DFT results

formula, space group, case, method, remark, result, measured
hexagonal Ta2WN3, P-62m, "(10-10) slab, 4.5-Å-thick slab", PBEsol, -, DOS near E_F (about ±0.2 eV) 0.650 states/eV per atom, -
monoclinic NbWS4, Cm, -, rev-vdW-DF2, -, DOS near E_F (about ±0.2 eV) 0.466 states/eV per atom, -
tetragonal TiNbO4, I-4m2, -, revPBE, -, DOS near E_F (about ±0.2 eV) 0.544 states/eV per atom; degree of spin polarisation around E_F 68.21 %; maximum local spin moment 0.439 Bohr magnetons, -
Sr2AuC, -, "(001) film, about 10 Å thick", PBE+D3(BJ), -, DOS near E_F (about ±0.2 eV) 0.976 states/eV per atom, -
rhombohedral Sb, R-3m, -, LDA, doubtful, DOS near E_F (about ±0.2 eV) 0.065 states/eV per atom, -
NiFe, R-3m, -, PBE, -, DOS near E_F (about ±0.2 eV) 0.877 states/eV per atom; mean Fermi velocity ⟨v_F⟩ 3.540 10⁵ m/s; degree of spin polarisation around E_F -52.83 %; maximum local spin moment 2.467 Bohr magnetons, "NiFe (alloy, Fm-3m): ordered moment 2.6 μB (for Fe, neutron diffuse scattering)"
tetragonal ordered Sn0.5Si0.5, I-4m2, "(100) slab, 10.7-Å-thick slab", PBE, -, DOS near E_F (about ±0.2 eV) 0.453 states/eV per atom, -
rock-salt cadmium oxide, -, "(001) slab, 7.1-Å-thick slab", AM05, doubtful, DOS near E_F (about ±0.2 eV) 0.063 states/eV per atom, -
MoSi2-type Au2Al, I4/mmm, "(001) slab, 4.4-Å-thick slab", r2SCAN, -, DOS near E_F (about ±0.2 eV) 0.395 states/eV per atom, -
tantalum carbide, -, "(110) slab, thickness ≈ 9 Å, V substituted for the outermost Ta", r2SCAN, -, DOS near E_F (about ±0.2 eV) 0.397 states/eV per atom, -
tantalum hemicarbide, -, "(10-10) slab, approximately 8 Å thick", r2SCAN, -, DOS near E_F (about ±0.2 eV) 0.720 states/eV per atom, -
Ag3Ge, P-6m2, -, PBE, -, DOS near E_F (about ±0.2 eV) 0.272 states/eV per atom, -
nickel monoaluminide, -, "(11-20) slab, ~8 Å thick ({110} of the parent cubic lattice), outermost Al replaced by Sn", r2SCAN, -, DOS near E_F (about ±0.2 eV) 0.682 states/eV per atom, -
2H-tantalum disulfide, -, -, r2SCAN+D3(BJ), -, DOS near E_F (about ±0.2 eV) 0.759 states/eV per atom, -
orthorhombic nickel monosilicide, Pmmn, -, PBEsol, -, DOS near E_F (about ±0.2 eV) 0.277 states/eV per atom; mean Fermi velocity ⟨v_F⟩ 5.843 10⁵ m/s, -
BaIn2Al2, Imm2, -, PBEsol, -, DOS near E_F (about ±0.2 eV) 0.269 states/eV per atom, -